Simulation summary

r2SCAN gives beta-Sn in #141 (at 4.5 GPa) a cell volume per atom of 25.7 Å³/atom. Experimentally, Sn (I41/amd) at ambient pressure has a volume of 27.06 Å³/atom (298 K, diffraction).
PET-OMAD-S (machine-learned potential) predicts that epsilon-CoSi (at 3 GPa) (remark: without LO-TO splitting) has a highest-frequency Γ mode without LO–TO splitting of 445 cm-1. Experiment gives CoSi (P213) at ambient pressure a highest zone-centre phonon of 420 cm⁻¹ (single crystal, infrared reflectivity).
PBEsol predicts that K8Se3S in #221 has a Δn (ne − no) of 0.000.
LDA gives frankdicksonite (BaF2) a cell volume per atom of 18.5 Å³/atom. As measured, it has a volume of 19.86 Å³/atom (diffraction).
PBEsol gives B2 ZnCu a cell volume per atom of 12.3 Å³/atom. In the lab, ZnCu (Pm-3m) shows a volume of 12.77 Å³/atom (diffraction).
PET-OMAD-S (machine-learned potential) gives BaMg2As2 in C2/m a cell volume per atom of 26.5 Å³/atom.
PBEsol predicts that MoNbSi4 in #65 has a longitudinal sound speed in the polycrystalline material of 8.299 km/s, a transverse elastic wave velocity in the polycrystal of 5.169 km/s and a Debye temperature from elastic constants of 706.1 K.
PBEsol predicts that SnPb2STe2 in #164 (remark: without LO-TO splitting) has a highest-frequency Γ mode without LO–TO splitting of 179 cm-1.
LDA predicts that WC-type NbN in #187 (+2% uniaxial strain parallel to [11-20]) has a calculated Eg of 0.00 eV. Experimentally, unstrained NbN (phase not stated) has a band gap of 0 eV (a metal, no gap).
PBEsol gives hexagonal Li3Sb in P63/mmc a cell volume per atom of 19.3 Å³/atom. When it is measured, the volume is 19.88 Å³/atom (diffraction).
PBEsol gives layered alpha-AlLiO2 a CBM effective mass of 0.52 m₀.
PBEsol gives Ag in #225 an incompressibility of 118 GPa. As measured, it has a bulk modulus of 100 GPa (fcc).